C6H9ClINO (P21/c): calculated and measured properties

### Volume
| source | value | notes |
|---|---|---|
| r2SCAN+rVV10 | 11.27 Å³/atom | calculated |
| experiment | 11.73 Å³/atom | 200 K, diffraction |